At the GGA-PBEsol level, rock-salt scandium monophosphide in Fm$\bar{3}$m shows a volume of 18.1 Å³ per atom. Measurements on ScP (Fm-3m) find a volume of 18.74 Å³/atom (diffraction).
According to r²SCAN, Ca$_{4}$GeP in P4/mmm has a volume of 28.4 Å³ per atom.
According to PET-OMat-S (machine-learned potential), BeZnSn2Sb3P in P1 has a volume of 28.1 Å³ per atom.
At the HISS+SOC level, CsRb5C2O6F2 in Pm shows a volume of 19.5 Å³ per atom.
At the MACE-MPA-0 (machine-learned potential) level, YFe$_{2}$Ga$_{2}$C in P4/mmm shows a volume of 13.9 Å³ per atom.
According to r²SCAN, TaRuFe$_{4}$ in F$\bar{4}$3m (remark: doubtful) has a volume of 13.0 Å³ per atom.
At the mBEEF level, FrYSe2 in R-3m (-1.6% uniaxial strain along [11-20]) shows a volume of 33.7 Å³ per atom.
According to rev-vdW-DF2, ruthenium diboride in Pmmn (+1% biaxial strain in the (100) plane) has a volume of 9.2 Å³ per atom. Experimentally, unstrained RuB2 (Pmmn) has a volume of 8.97 Å³/atom (diffraction).
According to PET-OMAD-S (machine-learned potential), NaCl-type tin monoarsenide (at 3 GPa) has a volume of 22.4 Å³ per atom.
At the PET-OMat-S (machine-learned potential) level, HfTi$_{2}$ in P$\bar{6}$2m shows a volume of 19.1 Å³ per atom.
According to PET-OMat-S (machine-learned potential), ScIrCoIn in F$\bar{4}$3m has a volume of 16.1 Å³ per atom.
According to WC, TaNi$_{2}$Si$_{2}$ in I4/mmm has a volume of 12.7 Å³ per atom.